First-principles data

formula & space group & system & functional & remark & result & observed \\
\hline
LiMg$_{2}$ & P-3m1 & - & r2SCAN+D3(BJ) & - & average DOS within approximately ±0.4 eV of the Fermi level 0.403 states/eV per atom & - \\
Hf$_{2}$O$_{8}$TiZr & I-4 & - & GGA-PBE & - & unit-cell edge length a 5.048 Å; c 10.49 Å & - \\
RuCuAl2 & Cmmm & neutral Ru-on-Cu antisite (next to 8 Al, 3 Cu and 3 Ru), 32-atom cell & GGA-PBEsol & - & mean outward NN displacement Δr around the defect -0.021 Å; largest displacement magnitude among host-lattice atoms 0.064 Å & - \\
NaSbTe$_{2}$ & R-3m & neutral Cu in an interstitial position, 28 atoms per supercell & LAK & doubtful & cell spin magnetic moment 0.250 μB; largest single-site spin moment (m$_{max}$) 0.015 μB & - \\
MoSe$_{3}$TeW & P3m1 & Bi substituting for Se (site 4 of 6), 1/18 substitution & optB88-vdW & doubtful: it includes the strain energy of another functional's geometry & substitution energy 2.30 eV & - \\
TiN (titanium mononitride) & - & Pb substituting for Ti, 1/16 substitution & GGA-PBE & - & average DOS within approximately ±0.4 eV of the Fermi level 0.391 states/eV per atom & - \\
FeRh (iron rhodium) & - & (110) slab, about 10 Å thick, with zirconium in place of the outermost iron & DFT-LDA & - & average DOS within approximately ±0.2 eV of the Fermi level 1.059 states/eV per atom; spin polarization near E$_{F}$ -42.28 %; largest single-site spin moment (m$_{max}$) 3.098 μB & - \\
3C-carborundum & - & (110)-oriented surface, 4.6 Å layer with hydrogen surface passivation & r²SCAN & doubtful: it includes the strain energy of another functional's geometry & surface energy referenced to the bulk and molecular H$_{2}$ -0.033 J/m^2 & - \\
Ru2GeSi & - & (100) film, about 10 Å thick, with Pb for the outermost Ge & HSEsol & - & calculated energy band gap 0.00 eV & - \\
C (carbon) & - & substitutional B in a sheet, 12.5% B doping & GGA-PBE & - & work function 5.42 eV & - \\
MgO$_{4}$Sr & P2$_{1}$/c & - & SevenNet-0 (machine-learned potential) & - & K$_{0}$ 74 GPa & - \\
Co$_{2}$HfSi & P4/mmm & - & GGA-PBEsol & - & Debye temperature from elastic constants 391.9 K & - \\
famatinite (Cu$_{3}$S$_{4}$Sb) & - & - & GGA-PBEsol & - & unit-cell edge length a 5.343 Å; c 10.65 Å & a = 5.384, c = 10.77 Å (famatinite, 299 K, X-ray diffraction) \\
Al$_{2}$Ga$_{3}$P$_{5}$ & R3m & (11-20)-oriented surface, 7.8 Å thick film & GGA-PBE & - & surface energy σ 0.79 J/m^2 & - \\
AlNiY & P-62m & - & revPBE & doubtful: it includes the strain energy of another functional's geometry & E$_{form}$ -0.59 eV/atom & - \\
Heusler AlRu$_{2}$Ti & Fm-3m & vanadium substituting for Ti, 1/8 substitution & r²SCAN & doubtful & average DOS within approximately ±0.4 eV of the Fermi level 0.655 states/eV per atom & - \\
Br$_{3}$I$_{5}$Mg$_{4}$ & Cm & 2D form, 1L & MACE-MPA-0+D3(BJ) (machine-learned potential) & - & E$_{form}$ -1.48 eV/atom & - \\
CrAu4 & I4/m & (110) surface, 9.2 Å film & PW91 & doubtful: it includes the strain energy of another functional's geometry & surface energy σ 0.99 J/m^2 & - \\
Bi$_{2}$In$_{2}$Ni$_{3}$ & C2/m & (001)-oriented surface, 10.4 Å thick film & GGA-PBE & - & calculated energy band gap 0.00 eV & - \\
rutile hafnium dioxide & - & (100)-oriented surface, 12.1 Å thick film & DFT-LDA & - & surface energy σ 1.72 J/m^2 & - \\
α-GeSe & Pnma & sheet, 3 layers & rev-vdW-DF2 & - & average distance from each atom to its closest neighbor 2.564 Å; thickness between the outermost atoms 13.66 Å; mean layer spacing 5.540 Å & - \\
Mn3Sn & P63/mmc & (0001) surface, 8.5 Å film & GGA-PBEsol & - & surface energy σ 1.93 J/m^2 & - \\
rhombohedral antimony(III) iodide & - & - & DFT-LDA & - & average volume per atom 38.9 A^3/atom & volume = 42.20 Å³/atom (diffraction) \\
MgSn2O3 & P21/m & (010) surface, 4.0 Å film & GGA-PBE & - & calculated minimum direct band gap 2.454 eV & - \\
Ag2Mg2CO & R3m & P substituting for C, under -0.8% of biaxial strain in the (0001) plane (on the ordered crystal's own axes), 1 in 4 & GGA-PBEsol & - & average DOS within approximately ±0.4 eV of the Fermi level 0.251 states/eV per atom & - \\
Pt$_{4}$S$_{3}$Se$_{5}$ & P3m1 & I substituting for S (site 1 of 3), 1/9 substitution & r2SCAN+D3(BJ) & - & substitution energy 1.00 eV & - \\
AsCu$_{2}$ & P4/nmm & - & LDA+SOC & - & average DOS within approximately ±0.2 eV of the Fermi level 0.323 states/eV per atom & - \\
Ge$_{5}$Si$_{3}$Sn$_{2}$ & Cm & neutral Si vacancy defect (site 1 of 2), 30-site supercell, all Δμ = 0 relative to the elemental phases & r²SCAN & doubtful & defect formation enthalpy ΔH$_{f}$ 2.50 eV & - \\
MoS$_{4}$W & - & 2D form & GGA-PBEsol & - & average distance from each atom to its closest neighbor 2.394 Å; thickness between the outermost atoms 3.127 Å; unit-cell edge length a 3.145 Å; cell length b 5.447 Å; mean separation ⟨d⟩ between sulfur and its 3 closest neighbors 2.396 Å & - \\
1T-niobium disulphide & - & 2D form, 2-layer stack & r²SCAN & - & work function 5.48 eV & - \\
MgTe$_{4}$Zn$_{3}$ & P-43m & - & GGA-PBE & - & calculated largest spacing between adjacent energy levels near the Fermi level 1.233 eV; calculated electronic gap between occupied and empty levels 1.233 eV & MgTe4Zn3 (alloy, F-43m): band gap = 2.4 eV (UV-vis-NIR transmittance) \\
Pt2Mo-type Ni$_{2}$V & - & (100)-oriented surface, 6.2 Å thick film & r²SCAN & - & surface energy σ 2.88 J/m^2 & - \\